According to r2SCAN, In4AlP3Sb2 (Imm2) has a mh* (harmonic average over directions) of 0.122 m_0, a G_VRH of 30.32 GPa, a Young's modulus E in the Hill approximation of 77.80 GPa, a Poisson's ratio (Hill) of 0.283 and a Vickers hardness (empirical model) of 4.578 GPa. At the PBEsol level, alpha-cristobalite germanium dioxide ([110] axis strained uniaxially by -1.6%) shows a mean atomic volume of 14.7 Å^3/atom. In experiments on unstrained GeO2 (P42/mnm), the volume is 9.21 Å³/atom (diffraction). According to PBEsol, monoclinic YLa7O12 (Pm) (-0.8% (001) biaxial strain) has an E(ε) − E(0) of 1.438 meV atom⁻¹ and an avg. in-plane stress (+ = tension) of -1.788 GPa. According to PBEsol, tetragonal zinc orthotitanate (-1.5% (001) biaxial strain) has an E(ε) − E(0) of 3.031 meV atom⁻¹ and an avg. in-plane stress (+ = tension) of -2.930 GPa. At the r2SCAN level, trigonal Cu2CoLa6Ba3 (P-31m) (P-31m site ordering, fraction of unlike pairs = 33%) shows a calculated density of 5.104 g/cm3, a mean distance to the closest neighbouring atom of 3.192 Å, an a-axis lattice constant of 7.341 Å and a lattice constant c of 19.96 Å. According to PBEsol, Co3AuN (P-4m2) (remark: not the ground state) has a theoretical energy band gap of 0.00 eV. According to r2SCAN, hexagonal Al2Cr4SiC (P-6m2) (P = 6 GPa) has a total magnetic moment per atom of 0.64 Bohr magnetons per atom. According to r2SCAN, monoclinic barium dititanate (C2/m) (under +1.12% shear between [100] and [010]) has a mean distance to the closest neighbouring atom of 1.976 Å, a minimum first-shell distance around O of 1.728 Å and a largest O–ligand distance in the first coordination shell of 2.163 Å. At the HSE06 level, Zn7S2Te5 (R3m) (remark: doubtful: it includes the strain energy of another functional's geometry) shows a formation enthalpy of -0.65 eV per atom. According to PBEsol+SOC, tetragonal Pd12V2TiZr (I4/mmm) has an average DOS within approximately ±0.4 eV of the Fermi level of 0.697 states/eV per atom, a largest local magnetic moment (spin contribution) of 1.393 μ_B and a maximum absolute site-resolved orbital moment m_orb of 0.020 μ_B. According to r2SCAN, rhombohedral NbS2H (R3m) has an average electron effective mass of 0.72 m_0. At the WC level, cubic Co2Pu (Fd-3m) (remark: doubtful) shows a total magnetic moment per atom of 1.11 Bohr magnetons per atom. At the rigid-ion Morse (force field) level, post-perovskite MgGeO3 (Cmcm) (at 8 GPa) shows a mean atomic volume of 9.0 Å^3/atom. In the lab, MgGeO3 (C2/c) at ambient pressure shows a volume of 10.88 Å³/atom (293 K, diffraction). According to r2SCAN+D3(BJ), chrysene (C18H12) has a theoretical min. direct gap of 2.618 eV. As measured, it has an optical gap of 3.3 eV (20 K, transmission EELS). At the r2SCAN level, TaNbCr2Mo2 (Imm2) shows an average DOS within approximately ±0.2 eV of the Fermi level of 0.993 states/eV per atom. At the WC level, ZnSnP14 (Pnma) (-1.5% uniaxial strain along [010]) shows an E(ε) − E(0) of 2.133 meV atom⁻¹ and a uniaxial stress (tension positive) of -2.383 GPa.